Crystal	Symmetry	Case	Method	Remark	Result	observed
monoclinic HfTa5C4	C2/m	-	r2SCAN	-	elongation of the Wulff shape 1.08; flatness of the equilibrium crystal shape 1.02; Wulff area fraction of the main facet family 56 %; area-weighted mean surface energy from the Wulff construction 2.48 J m⁻²; nanoparticle formation energy (size 5 nm) -0.404 eV atom⁻¹; sphericity Ψ of the equilibrium particle shape 0.87	-
tetragonal ordered CdTe0.5Se0.5	P-4m2	carbon substituting for tellurium	the study of a defect (r2SCAN+rVV10, against HSE06's band edges)	-	E_form (mid-gap Fermi level, growth conditions favoring the defect) 4.63 eV	-
monoclinic strontium aluminosilicate (SrAl2Si2O8)	C2/c	-	r2SCAN	-	total magnetic moment per atom 0.00 μB per atom	-
orthorhombic BaSnS3	Pnma	-	HSE06	-	total magnetic moment per atom 0.00 μB per atom	-
monoclinic SnSiO3	P2/c	-	r2SCAN0	-	calculated bandgap energy 4.25 eV	-
BaAgAs	P63/mmc	-	r2SCAN	-	mass per unit volume 6.33 g/cm³; energy above the lowest-energy combination of other phases -77 meV atom⁻¹	-
rhombohedral CaNi	R-3m	-	r2SCAN+rVV10	the magnetic order is undecided	total magnetic moment per atom 0.06 μB per atom	-
(11-20)-oriented hexagonal Zr2Fe3Ge surface	P6_3/mmc	-	r2SCAN	-	E_surf 2.15 J m⁻²	-
cubic PbCd15Se16	Im-3m	-	B3LYP	-	calculated bandgap energy 0.16 eV	-
Mg3CdS4	P-4m2	-	r2SCAN+rVV10	-	modulus of rigidity 19 GPa; E-modulus 52 GPa	-
orthorhombic ScVO3	Ibca	-	HSE06	-	calculated minimum vertical gap between the valence and conduction bands 2.53 eV	-
tetragonal Rh2FeSn	I4/mmm	-	r2SCAN	-	maximum on-site magnetic moment 3.39 Bohr magnetons; magnetic polarization J 0.81 T; magnitude of the spin polarisation P at the Fermi energy 8 %; energy of the lowest non-ferromagnetic order relative to the ferromagnetic state 130 meV per magnetic atom	saturation moment per atom 0.76 μB (tetragonally distorted Heusler, from low-field study)
orthorhombic FeCo6Ga5	Cmmm	-	r2SCAN	-	formation energy E_f of the most favorable swap defect between two different elements 0.02 eV	-
Zr2Si	I4/mcm	(332) surface	r2SCAN+rVV10	-	E_surf 2.36 J m⁻²	-
rhombohedral TlLuTe2	R-3m	-	r2SCAN+rVV10	-	E_f -1.15 eV atom⁻¹	-
Zr3TiC4	R-3m	-	r2SCAN	-	mass per unit volume 6.21 g/cm³; energy above the lowest-energy combination of other phases 47 meV atom⁻¹; cohesion energy 7.48 eV atom⁻¹; density of states at the Fermi energy 0.13 per eV per atom	-
cubic TiNi27Si26	Pm-3m	-	r2SCAN	-	atomic volume 11.1 Å³ per atom	-
monoclinic Lu7Y8VO16(O2)8	Cm	-	r2SCAN	-	E_f -3.12 eV atom⁻¹	-
(110)-oriented tetragonal In2GeTe surface	I-42d	-	r2SCAN	on (110), next to Ge and In	r2SCAN activation energy for H2 dissociation from the gas phase 1.112 eV; E_ads(dissociated H2, adjacent fragments, r2SCAN) -0.26 eV; r2SCAN transition-state energy for H2 dissociation 1.11 eV	-
triclinic InGa2AlO6	P-1	-	r2SCAN+rVV10	-	mass per unit volume 5.74 g/cm³; energy above the lowest-energy combination of other phases 28 meV atom⁻¹; cohesion energy 5.32 eV atom⁻¹	-
monoclinic palladium selenate (PdSeO4)	C2/c	-	r2SCAN	-	E_f -0.55 eV atom⁻¹	-
(01-12)-oriented rhombohedral ZnPbBiSb surface	R3m	-	r2SCAN+rVV10	-	E_surf 0.50 J m⁻²	-
monoclinic Li3SrP2	C2/m	-	r2SCAN	-	atomic volume 18.3 Å³ per atom	-
rhombohedral Mg8RuIr7F48	R-3	-	r2SCAN	-	bulk modulus K 32 GPa	-
orthorhombic PtVO4	Cmmm	-	HSE06	-	maximum on-site magnetic moment 0.82 Bohr magnetons; magnetic polarization J 0.00 T; energy of the lowest non-ferromagnetic order relative to the ferromagnetic state -11 meV per magnetic atom	-
monoclinic HgTeSe2	P2_1/c	-	r2SCAN+rVV10	-	modulus of rigidity 9 GPa; E-modulus 24 GPa	-
trigonal Zr8O2N	P-3m1	-	r2SCAN+rVV10	-	total magnetic moment per atom 0.00 μB per atom	-
triclinic Tl8Sn8SbP7S32	P1	-	HSEsol	-	E_f -0.41 eV atom⁻¹	-
Eu2Te5	Cmcm	(010) surface	r2SCAN+rVV10	-	work function 5.36 eV	-
mullite-type PbAlO(BO3)	-	-	HSE06	-	atomic volume 11.7 Å³ per atom	volume 11.33 Å³/atom (diffraction)
VMnCoGa	F-43m	elements: metals	r2SCAN	-	formation energy E_f of the most favorable swap defect between two different elements -0.91 eV	-
monoclinic Ga2Si2O7	P2_1/c	element: Si	r2SCAN	-	mean screening shift of the Si 2p3/2 core level 2.31 eV	-